As measured, ZnTe (P63mc) has a band gap of 2.3 eV (nanostructure, micro-photoluminescence of single nanowires at room temperature).
Q: What does PBE0@PBE give for wurtzite zinc telluride (space group P6₃mc, No. 186)?
A: The calculated smallest direct gap is 2.661 eV.

Q: What does DFT (LDA) give for TiZrSe₄ (space group P2₁/m, No. 11)?
A: The calculated band gap is 0.16 eV.

Q: What does MACE-MPA-0+D3(BJ) (machine-learned potential) give for Sc2ZnSnO6 (space group P-6m2)?
A: The V/N is 12.3 Å^3/atom.

Task: estimate the WC result for a two-dimensional crystal of bismuth sulfide (-1% equibiaxial in-plane strain).
Answer: hole effective mass m_h* harmonically averaged over directions 0.890 m_e

Task: estimate the DFT (LDA) result for Sn2SSe3 (space group P-3m1).
Answer: electronic DOS in a window of about ±0.4 eV centered on the Fermi energy 0.412 states/eV per atom

Q: What does DFT-PBE give for CSi₂ (space group C2/m, No. 12)?
A: The V/N is 13.5 Å^3/atom.

Q: What does DFT-PBEsol give for TiHfC (space group R3m, No. 160)?
A: The V/N is 14.4 Å^3/atom.

Task: estimate the DFT-r2SCAN result for Sn₆Cd₂SSe₅Te₂ (space group Pm, No. 6) (in the Sn₆Ge₂SSe₅Te₂ lattice).
Answer: mean distance to the closest neighbouring atom 2.718 Å and mean distance between the cadmium site and the 3 closest atoms 2.644 Å